Simulation summary

Compound	Symmetry	System	experimental value	Theory	Remark	Result
Zr3CN	R-3	-	-	GGA-PBEsol	without LO-TO splitting	highest optical phonon frequency at Γ 574 cm-1
Pb5Ge4Si3	P3m1	on the lattice of Sn5Ge4Si3	-	HSE	-	N(E) within ~0.4 eV of EF 0.174 states/eV per atom
Rh₃Zn	I4/mmm, no. 139	-	-	GGA-PBEsol	-	E_f -0.16 eV/atom
AlIn₄CuSe₈	P4̄2m, no. 111	-	-	r²SCAN	-	electron band mass 0.14 m₀
ZrSiO4	I41/amd	-1% biaxial strain in the (110) plane	-	r²SCAN	-	E_strain 2.461 meV/atom; half-trace of the in-plane stress tensor (compression negative) -3.401 GPa
Cu₇Si	Fm3̄m, no. 225	+0.5% [110] uniaxial strain	-	GFN1-xTB (tight binding)	-	mean atomic volume 13.9 Å³/atom
CsNa₄I₅	Immm, no. 71	-	-	r²SCAN	-	mean atomic volume 39.4 Å³/atom
Sn₄Cr	Im3̄m, no. 229	-	-	HISS	without LO-TO splitting	highest optical phonon frequency at Γ 237 cm-1
NbZrCGe	P3̄m1, no. 164	-	-	PET-MAD-S 1.6 (machine-learned potential)	-	Hill-averaged shear modulus GH 89.59 GPa; Hill-averaged Young's modulus 227.1 GPa; elastic constant C11 252.5 GPa; elastic constant C12 87.13 GPa; elastic constant C13 139.5 GPa; elastic constant C33 228.8 GPa
AlGa₂In₂As₅	I4̄m2, no. 119	+1.6% biaxial strain parallel to (001)	-	PET-OMat-S (machine-learned potential)	without LO-TO splitting	highest optical phonon frequency at Γ 338 cm-1
zirconium(IV) sulfide	R3̄m, no. 166	-	ZrS2 (P-3m1): band gap 1.82 eV	rVV10	-	calculated electronic band gap 0.73 eV
AlGaInP₃	P3m1, no. 156	+1.5% biaxial strain parallel to (0001)	-	GGA-PBEsol	-	lowest zone-center optical phonon frequency (negative if imaginary) 57.67 cm-1; directionally averaged lattice thermal conductivity κL at room temperature 30.28 W m⁻¹ K⁻¹; phonon thermal conductivity perpendicular to the c-axis at room temperature 34.52 W m⁻¹ K⁻¹; phonon thermal conductivity along the c-axis at room temperature 21.81 W m⁻¹ K⁻¹; Tr(κL)/3 at room temperature with zero isotopic mass variance 30.73 W m⁻¹ K⁻¹
Mg2HgZnSe4	Pmm2	-	-	r2SCAN+D3(BJ)	doubtful	orientationally averaged effective hole mass (harmonic average) 0.426 m₀
BaSb₂Al₂O₇	R32, no. 155	-1.2% [112̄0] uniaxial strain	-	HSE	-	calculated Eg^dir 4.696 eV
CuNaS	P6̄m2, no. 187	-	-	r²SCAN	-	unit-cell edge length a 3.883 Å; c 4.119 Å; density 3.661 g/cm3; nearest-neighbor distance averaged over all atoms 2.509 Å
Li₂KAs	R3̄m, no. 166	same cell size and shape as KLi₂P	-	r²SCAN	-	calculated Eg^dir 0.845 eV
Zn₄Hg₂S₃Se₃	P3m1, no. 156	-1% [0001] uniaxial strain	-	r²SCAN	-	calculated electronic band gap 0.96 eV
Mo₅Ta₃	C2, no. 5	-	-	GGA-PBEsol	-	lowest zone-center optical phonon frequency (negative if imaginary) 137.5 cm-1; electron-phonon coupling strength λ 0.250; electronic mean free path at room temperature 16.39 nm
Sn₂PtSrSi	I4mm, no. 107	same cell size and shape as BaPtSn₂Si	-	r²SCAN	-	N(E) within ~0.2 eV of EF 0.286 states/eV per atom
Ag₂Na₄PSb	Amm2, no. 38	-	-	PET-OMat-S (machine-learned potential)	-	bulk modulus B0 26 GPa
SiGe	P3m1, no. 156	+4.5% biaxial strain parallel to (0001)	-	Tersoff (force field)	-	lowest zone-center optical phonon frequency (negative if imaginary) 65.79 cm-1
CuAu-ordered copper aluminum sulfide	-	-	-	RPA@r2SCAN	-	E_f -1.10 eV/atom
La₃NiO	Pm3̄m, no. 221	-	-	GGA-PBEsol	-	N(E) within ~0.2 eV of EF 1.289 states/eV per atom
Ni₂SrGe₂	I4/mmm, no. 139	-	-	SG4	-	mean atomic volume 17.3 Å³/atom
InMo₄B₂P	P6̄m2, no. 187	-	-	optB88-vdW	-	E_f -0.28 eV/atom
Be3ZnSeTe3	R3m	-	-	GGA-PBEsol	-	lowest zone-center optical phonon frequency (negative if imaginary) 42.77 cm-1
Lu₂S₂Se	Immm, no. 71	-	-	HSE	-	calculated electronic band gap 2.65 eV
FeC₂N₂SeS	Cm, no. 8	-	-	rVV10	not the ground state	E_f 0.18 eV/atom
Ba₄N₂HI	R3̄m, no. 166	-	-	HSE	without LO-TO splitting	highest optical phonon frequency at Γ 714 cm-1
Au₂Tl₂Se₃S	Amm2, no. 38	+1.2% [010] uniaxial strain	-	HSE	doubtful	calculated electronic band gap 0.44 eV
AlMo₃	Immm, no. 71	-	AlMo3 (Pm-3n): band gap 0 eV (a metal, no gap)	HSE	-	calculated electronic band gap 0.00 eV
Cu2MnGeS4	I-4	-	-	r²SCAN	doubtful: two programs disagree under PBEsol	electron band mass 0.33 m₀